When NbSi6C7 (R3m) is calculated with r²SCAN, the lattice constant a is 3.113 Å, the lattice constant c is 54.49 Å, the density is 3.763 g/cm³, the mean distance to the nearest neighbour is 1.904 Å, the shortest distance from Si to its first shell of neighbours is 1.881 Å and the longest distance from Si to its first shell of neighbours is 1.908 Å.
When Ge3Si3N8 (Imm2) is calculated with PBE, the volume is 9 Å³ per atom.
We ran PET-OMAD-S (machine-learned potential) on Ga2BP3 (Cc) (remark: without LO-TO splitting) and found that its highest zone-center phonon is 670 cm⁻¹.
When a sheet of BiSbTe3 (+3% biaxial strain in its plane) is calculated with HSE06@PBE (remark: doubtful), the ionization energy is 5.4 eV.
We ran r²SCAN on rock-salt BaSe (Fm-3m) (at 1.5 GPa) and found that its volume is 36 Å³ per atom. In experiments on BaSe (Fm-3m) at ambient pressure, the volume is 35.94 Å³/atom (diffraction).
When delafossite AgTaN2 (R-3m) (+1% biaxial strain in the (11-20) plane, other dimensions held) is calculated with PBE, the hole mass (harmonic mean over directions) is 0.339 m_e, the energy relative to the unstrained cell is 3.545 meV/atom and the mean in-plane stress, positive in tension is 4.253 GPa.
We ran r²SCAN on TaMoGeSi3 (Amm2) and found that its density of states within about 0.2 eV of the Fermi level is 0.248 states/eV per atom.
When AuAgZn2 (P4/mmm) is calculated with MACE-MPA-0 (machine-learned potential), the formation energy is -0.1 eV per atom.